Simulation summary

NaNCO in R3m was studied in MACE-MPA-0 (machine-learned potential), where its V/N equals 15.0 A^3/atom. Experimentally, it has a volume of 13.93 Å³/atom (diffraction).
Within PET-OMat-S (machine-learned potential), AlB2-type ScB2 (shear strain of +1.5% between the [11-20] and [1-100] directions) is found to have a strain energy Es of 1.635 meV per atom and a shear stress component of 3.441 GPa.
2H-SnS2 in No. 164 (external pressure of 0.5 GPa) was studied in PBE+D3(BJ), where its V/N equals 22.1 A^3/atom.
tetragonal SrAl4 in No. 139 (lattice fixed to that of SrGa4) was studied in DFT-PBE, where its near-Fermi-level density of states (DOS, window half-width ≈ 0.2 eV) equals 0.262 states/eV per atom.
Within DFT-PBEsol, hexagonal Ru3Cu in No. 187 is found to have an a of 2.674 Å, a lattice parameter c of 8.425 Å, a D_calc of 11.67 g/cm^3 and a nearest-neighbor distance averaged over all atoms of 2.598 Å.
Within revPBE, trigonal BeCdSSe in No. 156 (-1.5% (0001) biaxial strain) is found to have an electron effective mass m* of 0.17 mₑ.
Within PET-OMAD-S (machine-learned potential), O3-NaRhO2 is found to have a bulk modulus B0 of 124 GPa.
Ba in Fm-3m was studied in AM05, where its V/N equals 51.3 A^3/atom. When Ba (Im-3m) is measured, the volume is 63.44 Å³/atom (300 K, diffraction).
Within rev-vdW-DF2, tetragonal TiAl in No. 141 is found to have a mean magnitude of the group velocity on the Fermi surface of 2.864 10⁵ m/s.
Within DFT-PBEsol, L12 ZrAl3 is found to have a V/N of 16.9 A^3/atom. Experimentally, ZrAl3 (I4/mmm) has a volume of 17.26 Å³/atom (diffraction).
fcc Ca (-1.5% (001) biaxial strain) was studied in DFT-PBEsol, where its electron-phonon resistivity at 300 K equals 10.2 uOhm cm. Measurements on unstrained Ca (fcc, Fm-3m) find a resistivity of 3.43 μΩ cm.
cubic HgTe in No. 216 was studied in DFT-PBE, where its V/N equals 36.7 A^3/atom. As measured, HgTe (F-43m) has a volume of 33.70 Å³/atom (diffraction).
CsCl-type ScAg (external pressure of 2.5 GPa) was studied in PW91, where its near-Fermi-level density of states (DOS, window half-width ≈ 0.2 eV) equals 0.814 states/eV per atom and its mean magnitude of the group velocity on the Fermi surface equals 4.491 10⁵ m/s.
half-Heusler LiZnN was studied in DFT-PBEsol, where its D_calc equals 4.997 g/cm^3, its nearest-neighbor distance averaged over all atoms equals 2.104 Å, its a equals 4.859 Å and its mean distance between the nitrogen site and the 8 closest atoms equals 2.104 Å. Measurements on it find a density of 4.61 g/cm³ (antifluorite type) and a = 4.877 Å (C1_b, ordered).
Within PET-OMat-S (machine-learned potential), hexagonal diamond Si (+3% (10-10) biaxial strain) is found to have a V/N of 21.4 A^3/atom. Experimentally, unstrained Si (Fd-3m) has a volume of 20.02 Å³/atom (298 K, diffraction).
Within DFT-PBEsol, tetragonal Ta2Si in No. 140 is found to have a near-Fermi-level density of states (DOS, window half-width ≈ 0.2 eV) of 0.548 states/eV per atom, a free-carrier plasma energy averaged over all directions of 3.380 eV, a bare in-plane plasma frequency ωp,ab of 3.114 eV, an ωp ∥ c of 3.857 eV, a mean ρ0 × λ over crystal directions of 18.14 10⁻¹⁶ Ω m² and a ρλ perpendicular to the c-axis of 19.37 10⁻¹⁶ Ω m².
Within DFT-PBEsol, cubic Mg2Si in No. 225 is found to have a longitudinal wave velocity of the polycrystalline aggregate of 7.667 km/s, a polycrystalline transverse sound velocity of 4.814 km/s and a θD from elastic constants of 571.3 K. In the lab, Mg2Si (Fm-3m) shows a Debye temperature of 578 K (from elastic constants, from measured elastic constants).
trigonal Mg3Sb2 (external pressure of 1 GPa) was studied in DFT-PBEsol (remark: without LO-TO splitting), where its top zone-centre optical mode equals 251 cm-1.
Within DFT-PBEsol, hexagonal ordered MoAs0.5P0.5 in No. 187 is found to have a θD from elastic constants of 530.8 K.
rock-salt MgS was studied in DFT-PBEsol, where its V/N equals 17.4 A^3/atom. Experiment gives it a volume of 17.61 Å³/atom (diffraction).
Within DFT-PBEsol, antifluorite Be2C (external pressure of 5 GPa) is found to have a V/N of 6.5 A^3/atom. Experiment gives Be2C (Fm-3m) at ambient pressure a volume of 6.77 Å³/atom (diffraction).
cubic Na4H3Cl in No. 221 was studied in DFT (LDA), where its hole effective mass (harmonic mean over directions) equals 1.201 mₑ, its modulus of rigidity (Hill average) equals 19.72 GPa, its E_VRH equals 47.86 GPa, its ω_max(Γ) of the simulation cell equals 686.5 cm-1, its ΔE_mix vs. Fm-3m NaCl and Fm-3m NaH equals 75.97 meV per atom and its Poisson's ratio (Hill) equals 0.213.
CsCl-type PdMg in No. 221 was studied in PET-OMAD-S (machine-learned potential), where its ΔEf equals -0.70 eV per atom.
Within PET-OMAD-S (machine-learned potential), defect chalcopyrite CdGa2S4 (external pressure of 6 GPa) (remark: without LO-TO splitting) is found to have a top zone-centre optical mode of 400 cm-1. In experiments on CdGa2S4 (I-4) at ambient pressure, the highest zone-centre phonon is 367 cm⁻¹ (infrared reflectivity).